Calculated properties

At the r²SCAN+rVV10 level, KBaCu$_{2}$Te$_{4}$ (space group I4mm, tetragonal) shows a volume of 28.7 A^3/atom.

According to r²SCAN, NaTa$_{3}$N$_{5}$(100) (space group Cmcm, orthorhombic) has a WF of 2.59 eV.

According to r²SCAN, ZrNbC$_{2}$ (space group R-3m, rhombohedral) has a relative width of the superconducting gap distribution on the Fermi surface (r2SCAN functional) of 32 %, a clean-limit coherence length of 88 nm, a clean-limit London penetration depth (r2SCAN) of 44 nm, a twice the first moment of the Eliashberg function α²F(ω) in r2SCAN of 1287 meV² and a r2SCAN logarithmically averaged phonon energy ħω_log of 32.3 meV.

According to r²SCAN+U, Cr3(P2O7)2 (space group P-1) has a density ρ of 3.54 g cm⁻³ and a signed distance to the hull of all other phases (positive above) of 6 meV atom⁻¹.

According to r²SCAN, the (121) surface of Pr3Cu4Si4 (space group Immm) has a surface energy γ of 1.22 J/m2.

According to DD-r²SCANH with spin-orbit coupling, CuPdSbS$_{3}$ (space group P2$_{1}$2$_{1}$2$_{1}$, orthorhombic) has a calculated band gap of 0.91 eV.

At the PBEsol level, Ca3AuN (space group Pm-3m) (compare: mixture) shows a V$_{0}$ (PBEsol) of 21.66 A^3/atom and an E$_{f}$ (PBEsol) of -0.782 eV/atom. Measurements on Ca3AuN (Pm-3m) find a volume of 22.42 Å³/atom (diffraction).

At the r²SCAN level, Sm$_{2}$Dy$_{3}$Ge$_{4}$(010) (space group P2$_{1}$/c, monoclinic) shows a WF of 2.60 eV.